crystal; symmetry; theory; volume per atom [Å3/atom]; lab value
Cu3MnV4O14; P1, #1; r²SCAN+U; 13.5; -
CaCrAs2O7; P21/c, #14; r²SCAN+U; 13.4; -
YAuZn11; C2/m, #12; r2SCAN meta-GGA; 15.5; -
RbNaReBr6; P-31c; r²SCAN+rVV10; 34.8; -
GdDyS2Br2; Pmm2, #25; r²SCAN+rVV10; 29.3; -
LiHfSbS4; Imma, #74; r2SCAN meta-GGA; 22.9; -
CsCe2Br7; Pnma, #62; r²SCAN+U; 37.5; volume = 35.85 Å³/atom (200 K, diffraction)
Sr2Pt2In; C2/c, #15; r2SCAN meta-GGA; 25.2; volume = 24.86 Å³/atom (diffraction)
TiTa3S6; P6322, #182; r2SCAN meta-GGA; 18.1; -
Sr14Al8Ge3; R-3; r2SCAN meta-GGA; 33.2; volume = 33.15 Å³/atom (diffraction)
CuSe2Br6; P-1, #2; r²SCAN+rVV10; 29.2; -
Ta2MoTe6; Cm; r²SCAN+rVV10; 26.7; -
Mg5Al2; Ibam, #72; r2SCAN meta-GGA; 21.2; -
Fr3Ca2At2Br5; I4/mmm, #139; r²SCAN+rVV10; 41.7; -
TlGaOS; Pca21, #29; r²SCAN+rVV10; 20.7; -
SrMg8Ir4; I4/mmm, #139; r2SCAN meta-GGA; 18.6; -
Ba6Au5Ge; Cmmm, #65; r2SCAN meta-GGA; 32.1; -
CsCl-type LiAg; -; r2SCAN meta-GGA; 15.5; volume = 15.90 Å³/atom (diffraction)
LaZr3; P4/mmm, #123; r2SCAN meta-GGA; 26.2; -
Ti4Ta2In; C2/m, #12; r2SCAN meta-GGA; 18.2; -
Co10B3Sb; Fm-3m, #225; r2SCAN meta-GGA; 10.2; -
Nb4Co4Si7; I4/mmm, #139; r2SCAN meta-GGA; 12.9; -
CmPt2; Fd-3m, #227; r2SCAN meta-GGA; 19.1; -
Sc5Rh4Sn; P4/mmm, #123; r2SCAN meta-GGA; 17.9; -
HfIrCu; Cmcm, #63; r2SCAN meta-GGA; 16.1; -
SrMg3Al; P21/m; r2SCAN meta-GGA; 27.3; -
NbPd8Al2; C2/m, #12; r2SCAN meta-GGA; 14.8; -
Hf4AlGe; P4/mcc; r2SCAN meta-GGA; 19.7; -
NiGaAs; F-43m, #216; r2SCAN meta-GGA; 15.3; -
Ni4Sb3Te5; R3; r2SCAN meta-GGA; 21.4; -
C9H11NO3S; P21/m, #11; r²SCAN+rVV10; 9.8; -
Pd6Cu5Sb; Cmmm, #65; r2SCAN meta-GGA; 13.9; -